First-principles data

CuMnTeO4F2 [Pna21] by r2SCAN+U → energy of the lowest non-altermagnetic order relative to the lowest altermagnetic order -8.1 meV per magnetic atom
rhombohedral copper(I) hexafluoroarsenate [R-3] by the RPA on formation and cohesion (on r2SCAN's orbitals) → RPA cohesive energy 3.25 eV/atom
cubic AcNiO3 [Pm-3m] by r²SCAN → average volume per atom 12 Å³/atom
orthorhombic Au2CSe [Cmcm] by r2SCAN+rVV10 → formation energy per atom 0.2 eV/atom
monoclinic SrGaO [P2_1/m] by r²SCAN → formation energy per atom -1.9 eV/atom
Sc6Rh8Ir8Ge7 [Fm-3m], (110) surface by r²SCAN → surface energy γ 1.8 J m-2
Fe4CoB3 [I4/mcm], (102) surface by PBEsol → surface energy γ 2.9 J m-2
monoclinic palladium aluminate [P2_1/c] by r2SCAN+rVV10 → net magnetic moment μ 0.0 μB/atom
cubic TiIrP [F-43m] by r²SCAN → net magnetic moment μ 0.0 μB/atom
orthorhombic Lu6CdSnO12 [Pcca] by HSE06 → calculated E_gap 4.0 eV
hexagonal YRh3B2 [P6/mmm] by r²SCAN → formation energy per atom -0.8 eV/atom
monoclinic AgFeF5 [C2/c] by r2SCAN+U → largest altermagnetic band splitting 0.09 eV, mean altermagnetic spin-splitting energy ⟨ΔE⟩ 0.016 eV, energy of the lowest non-altermagnetic order relative to the lowest altermagnetic order 11.3 meV per magnetic atom
tetragonal NiFeN [P4/mmm] by r²SCAN → calculated E_gap 0.0 eV
cubic NaLaV2O6 [Fm-3m] by r²SCAN → G 109 GPa, elastic modulus 278 GPa
tetragonal Ba2Mn3ZnGe4 [P4/nmm] by r²SCAN → G 45 GPa, elastic modulus 107 GPa
Sr2InAlO5 [P21/c] by r²SCAN → average volume per atom 14 Å³/atom
trigonal Fe2WO6 [P-31m] by r²SCAN → mass density 7.02 g/cc, formation energy ΔEcp relative to the most competing phases 75 meV atom⁻¹, energy of cohesion 5.71 eV/atom
hexagonal TaCo3Ru4 [P-6m2] by r²SCAN → mass density 12.05 g/cc, formation energy ΔEcp relative to the most competing phases 170 meV atom⁻¹, energy of cohesion 5.88 eV/atom, D(EF) 0.82 per eV per atom
orthorhombic BaZnPtTe3 [Cmc2_1] by r²SCAN → average volume per atom 30 Å³/atom
tetragonal Fe2O(PO4) [P4_122] by r2SCAN+U → maximum local moment m_max 3.91 Bohr magnetons, μ_0M_s 0.00 T, E(lowest non-FM order) − E(FM) -54 meV per magnetic atom; vs measured: Fe2O(PO4) (Pnma): ordered moment 4.22 μB (for Fe, the larger of two iron sites, at 12.1 K)
cubic platinum pernitride [Pa-3] by r²SCAN → mass density 13.23 g/cc, formation energy ΔEcp relative to the most competing phases 359 meV atom⁻¹, energy of cohesion 4.74 eV/atom
tetragonal Ti2CrMn2C2 [I4/mmm] by PBEsol → formation energy per atom -0.4 eV/atom
orthorhombic SrCu2F6 [Pbcn] by r²SCAN → calculated E_gap 1.7 eV
rhombohedral BeGaAsTe [R3m] by HSE06 → formation energy per atom -0.5 eV/atom